Computed values

1. rhombohedral Li8HfO6 [R-3], -1% (0001) biaxial strain: DFT (PBE) mean atomic volume 8.9 Å^3/atom
2. IrPt2PdSi4 [Pm]: DFT (r2SCAN) length of lattice vector a 5.524 Å, lattice constant b 3.561 Å, lattice constant c 6.012 Å, ρ_calc 11.25 g/cm^3, mean nearest-neighbour distance 2.410 Å, angle between the a and c axes of the conventional cell 90.42 degrees
3. rhombohedral BiIn2GaO6 [R3]: MACE-MPA-0+D3(BJ) (machine-learned potential) compression modulus 143 GPa
4. orthorhombic HfTi3O8 [Cmmm], +3% (100) biaxial strain: PBE+U hole eff. mass (directional harmonic avg.) 2.090 m_0
5. SmPd2Ga2 [I4/mmm]: DFT-LDA length of lattice vector a 4.058 Å, lattice constant c 10.82 Å, ρ_calc 9.371 g/cm^3, mean nearest-neighbour distance 2.614 Å, shortest Pd nearest-neighbour distance 2.482 Å, longest center-to-vertex distance in the Pd coordination polyhedron 2.482 Å; vs experiment: a = 4.217, c = 10.414 Å (298 K, diffraction)
6. rhombohedral La2PbSnO6 [R-3]: LAK theoretical band-gap energy 2.82 eV
7. tetragonal SiGe2C [P-4m2], +1.5% strain along [100], no Poisson relaxation: PET-MAD-S 1.6 (machine-learned potential) (remark: without LO-TO splitting) top zone-centre optical mode 576 1/cm
8. cubic Mn3ZnN [Pm-3m], -3% (001) biaxial strain: DFT (r2SCAN) net magnetization 1.31 μB per atom
9. B2 MgAg [Pm-3m], on the lattice of MgMn: DFT (PBEsol) theoretical band-gap energy 0.00 eV; vs experiment: unstrained MgAg (Pm-3m): band gap = 0 eV (metallic, no gap)
10. orthorhombic CoNiCu2 [Pmm2]: DFT-LDA theoretical band-gap energy 0.00 eV
11. Cs2SnCdCl6 [P4/mmm]: MACE-MPA-0 (machine-learned potential) lowest optical-branch frequency at the BZ center (negative for an imaginary mode) 32.22 1/cm
12. cubic zirconium [Fm-3m]: ADP (force field) mean atomic volume 23.4 Å^3/atom; vs experiment: Zr (Im-3m): volume = 23.72 Å³/atom (diffraction)
13. HfZr3 [P63/mmc], +1.6% biaxial strain in the (0001) plane: DFT (PBEsol) length of lattice vector a 6.456 Å, lattice constant c 5.027 Å, ρ_calc 8.276 g/cm^3, mean nearest-neighbour distance 3.125 Å, shortest Zr nearest-neighbour distance 3.125 Å, longest center-to-vertex distance in the Zr coordination polyhedron 3.239 Å
14. AgCd2CCl [P4/mmm]: WC (remark: doubtful: it includes the strain energy of another functional's geometry) enthalpy of formation 0.31 eV/atom
15. tetragonal YInN2 [P4/mmm]: MACE-MPA-0 (machine-learned potential) mean atomic volume 14.0 Å^3/atom
16. tetragonal GeSi3 [P-4m2]: MACE-MPA-0 (machine-learned potential) mean atomic volume 21.1 Å^3/atom
17. tetragonal TiCoCuAl [P4mm], -0.5% strain applied along the [100] axis: PET-OMAD-S (machine-learned potential) E_strained − E_unstrained 0.119 meV/atom, axial stress under uniaxial loading (tensile positive) -0.600 GPa
18. cubic barium dihydride [Fm-3m]: DFT (PBEsol) (remark: without LO-TO splitting) top zone-centre optical mode 761 1/cm
19. tetragonal BST 50/50 [I4mm], under +4.5% shear between [001] and [100]: DFT-LDA hole eff. mass (directional harmonic avg.) 1.135 m_0
20. MoReS4, 2D sheet, biaxially strained in plane by +1.6%: DFT (PBE) vacuum work function 4.40 eV
21. tetragonal InLiO [P4/mmm]: SevenNet-0 (machine-learned potential) enthalpy of formation -1.15 eV/atom
22. tetragonal Sc2InN3 [I4/mmm]: DFT (PBE) arithmetic mean of the Voigt and Reuss shear moduli 122.3 GPa, Young's modulus (Voigt–Reuss–Hill average) 300.2 GPa, C11 372.9 GPa, C12 69.44 GPa, C13 116.7 GPa
23. trigonal W2MoCrN4 [P-3m1], -2% strain applied along the [0001] axis: SevenNet-0 (machine-learned potential) mean atomic volume 9.8 Å^3/atom
24. SnP3 [R-3m], at 8 GPa: DFT (PBEsol) mean atomic volume 17.5 Å^3/atom; vs experiment: SnP3 (R-3m) at ambient pressure: volume = 20.65 Å³/atom (diffraction)